Simulation summary

## AlSb (F-43m), +2% biaxial strain in the (001) plane
SCAN results
volume: 30.0 Å³ per atom
lab value: unstrained AlSb (F-43m): volume = 28.86 Å³/atom (diffraction)